Calculated properties

We ran HSE06@PBE on trigonal Na2PdC2 (No. 164) ((0001) in-plane biaxial strain of +2%) and found that its calculated minimum direct band gap is 1.684 eV. Measurements on unstrained Na2PdC2 (P-3m1) find a smallest direct gap of 2.09 eV (powder, diffuse reflectance).

When rhombohedral CdGa5P4 (No. 160) is calculated with SevenNet-0 (machine-learned potential), the C44 is 18.27 GPa, the ν_VRH is 0.332, the polycrystalline longitudinal sound velocity is 4.386 km s⁻¹, the transverse wave speed cT in a polycrystalline solid is 2.201 km s⁻¹ and the θD from the mean sound velocity is 261.7 K.

When trigonal SiH (No. 164) ((0001) in-plane biaxial strain of -1%) is calculated with r²SCAN+D3(BJ), the calculated minimum direct band gap is 2.491 eV.

We ran MACE-MPA-0 (machine-learned potential) on tetragonal ordered Hf0.5Zr0.5SiO4 (No. 119) ((001) in-plane biaxial strain of -1.5%) and found that its cell volume per atom is 10.9 Å^3/atom.

We ran DFT (PBE) on a sheet of In2Ga2SSe3 (+4.8% biaxial strain in its plane) (remark: doubtful) and found that its electron affinity χ is 5.10 eV.

When orthorhombic SrCoOS (No. 47) is calculated with DFT (PBE) (remark: doubtful), the net magnetic moment μ is 0.55 μ_B/atom.

We ran DFT (PBE) on monoclinic ordered In0.75Ga0.25P0.5As0.5 (No. 8) (biaxially strained by +2% in the (001) plane, cell otherwise fixed) and found that its nearest-neighbor distance averaged over all atoms is 2.567 Å, its smallest first-neighbour distance of gallium is 2.460 Å and its maximum first-shell bond length around gallium is 2.540 Å.

We ran DFT (PBEsol) on tetragonal BaPd2P2 (No. 123) and found that its D(E) averaged from about 0.2 eV below to about 0.2 eV above EF is 0.381 states/eV per atom.

When β-Y2Si2O7 is calculated with DFT-LDA, the calculated band gap is 4.77 eV.

When monoclinic ZnWO4 (No. 13) is calculated with DFT (PBE), the smallest first-neighbour distance of tungsten is 1.813 Å and the maximum first-shell bond length around tungsten is 2.152 Å.

When monoclinic RuCoNi2Si8 (No. 10) (biaxially strained by +2.4% in the (001) plane, cell otherwise fixed) is calculated with DFT (PBE) (remark: doubtful), the E(ε) − E(0) is 15.83 meV per atom.

When a sheet of HfSSe (+0.8% uniaxial strain along a shortest lattice vector) is calculated with DFT (r2SCAN), the calculated minimum direct band gap is 1.845 eV.

When monoclinic SnSi5Ge6 (No. 6) (+1.6% uniaxial deformation along [100], cell otherwise fixed) is calculated with DFT (r2SCAN), the nearest-neighbor distance averaged over all atoms is 2.420 Å, the smallest first-neighbour distance of silicon is 2.380 Å and the maximum first-shell bond length around silicon is 2.480 Å.

When tetragonal RbLaSn2O6 (No. 123) ((100) in-plane biaxial strain of -0.75%) is calculated with PBEsol+D3, the calculated minimum direct band gap is 1.981 eV.

We ran PBE+D3(BJ) on SnPtS2Se2 (Pm) (at 2 GPa) and found that its lowest zone-centre optic mode frequency (negative when imaginary) is 94.45 1/cm.

We ran GFN1-xTB (tight binding) on NbW3S5Se3 (Pm) and found that its D(E) averaged from about 0.4 eV below to about 0.4 eV above EF is 0.364 states/eV per atom.